KFeSe₂ (C2/c, #15), +1.5% biaxial strain in the (001) plane, other dimensions held / TASK / maximum atom-resolved spin moment: 3.584 μ_B; vs experiment: unstrained KFeSe2 (C2/c): ordered moment 3 μB (for Fe, moment perpendicular to chain)
TaWV₂S₈ (Pmm2, #25), spins alternating (010) planes / HSE06+D3(BJ) / maximum atom-resolved spin moment: 1.509 μ_B
MnF₂ (P4/nbm, #125) / DFT-PBEsol (remark: doubtful: differences from other cells or methods may come from unequal k-meshes, smearings or other settings) / maximum atom-resolved spin moment: 4.455 μ_B; vs experiment: MnF2 (P42/mnm): ordered moment 5.04 μB (for Mn, the spin part alone, by magnetic x-ray diffraction)
CrSCl (P3m1, #156), at 2 GPa / HLE17 / maximum atom-resolved spin moment: 3.352 μ_B
UPtGa₅ (P4/mmm, #123) / DFT-r2SCAN (remark: doubtful) / maximum atom-resolved spin moment: 1.215 μ_B; vs experiment: ordered moment 0.24 μB (for U, neutron diffraction)
Na2IrF6 (P-31m), +1% biaxial strain in the (0001) plane, other dimensions held / r²SCAN+rVV10 / maximum atom-resolved spin moment: 0.601 μ_B
Na₃NiO₂ (P4₂/mnm, #136) / DFT-r2SCAN / maximum atom-resolved spin moment: 0.858 μ_B
MnPd (P4/mmm, #123), at 12 GPa / PBEsol+SOC (remark: not the ground state) / maximum atom-resolved spin moment: 3.730 μ_B / largest single-atom μ_orb (magnitude): 0.028 μ_B; vs experiment: MnPd (CuAuI type, P4/mmm) at ambient pressure: ordered moment 4.4 μB (for Mn, 298 K, neutron diffraction)